* Co9Ag [Amm2]: PBE formation energy from the elements 0.1 eV per atom
* ordered Mo3Al0.5In0.5 [#200]: r²SCAN electronic density of states near the Fermi level (within about 0.2 eV) 0.482 states/eV per atom
* Al1 As1 Bi1 In1 [#156], on the lattice of InAlAsSb: MACE-MPA-0 (machine-learned potential) (remark: without LO-TO splitting) maximum zone-center phonon frequency (no LO-TO splitting) 290 1/cm
* Co4FePt3 [I4/mmm], +1% biaxial strain in the (001) plane: EAM (force field) energy relative to the unstrained structure 0.665 meV/atom, average in-plane stress (tensile positive) 0.822 GPa
* hexagonal close-packed zirconium, -2.4% biaxial strain in the (0001) plane: ADP (force field) lowest zone-center optical phonon frequency (negative if imaginary) 80.93 1/cm
* rocksalt lead monoselenide, at 2 GPa: PET-OMAD-S (machine-learned potential) volume per atom 27 Å³ per atom [measured: PbSe (Fm-3m) at ambient pressure: volume = 28.67 Å³/atom (298 K, diffraction)]
* ordered Hf0.5Zr0.5O2 [#115]: GW (G₀W₀@PBE) theoretical minimum vertical band gap 5.914 eV
* Bi6 Cr6 Ho2 Pr1 [#5]: PBE volume per atom 25 Å³ per atom
* Al2 As4 Ga3 Sb1 [#160], +2.4% biaxial strain in the (0001) plane: PBEsol volume per atom 25 Å³ per atom
* Ir1 W1 [#221]: PBEsol formation energy from the elements 0.4 eV per atom
* molybdenum monophosphide [#194], started as P63mc: PBEsol crystal density 7.456 g/cm3, ⟨dNN⟩ 2.441 angstrom, a 3.194 angstrom, cell parameter along the c axis 6.398 angstrom, minimum pair distance r_min around Mo sites 2.441 angstrom [measured: MoP (P-6m2): density = 7.34 g/cm³]
* Ge1 O6 Sn1 Zn2 [#146]: HSE06 theoretical energy gap 3.4 eV
* C1 Cr1 N2 W2 [#38]: PBE volume per atom 10 Å³ per atom
* phosphorus(III) chloride [#148], at 1 GPa: rev-vdW-DF2 volume per atom 26 Å³ per atom
* C, sheet: PBEsol average in-plane Young's modulus Y2D 345.0 N/m
* F3 Li1 O2 V2 [#9]: r²SCAN magnetic moment 0.5 μ_B/atom